With DFT (LDA), we obtain for InGaAl₄N₆ (Cm) (remark: doubtful) a hole mass (harmonic mean over directions) of 0.870 m_e.
In experiments on IrO2 (P42/mnm), the density is 11.7 g/cm³ and a = 4.505, c = 3.159 Å (powder). With DFT (PBE), we obtain for IrO₂ (P4₂/mnm) a density of 11.32 g/cm³, a lattice constant c of 3.189 Å and a mean distance from Ir to its 6 nearest neighbours of 2.003 Å.
With DFT (PBE), we obtain for the (110) surface of Fe3Ni (Fm-3m) (7.9 Å film) a magnetic moment of 2.19 μB per atom.
With DFT (r2SCAN), we obtain for the (010) Rh₂Cu₃Al₅ surface (Cm) (t_film = 8.2 Å) a work function of 4.65 eV.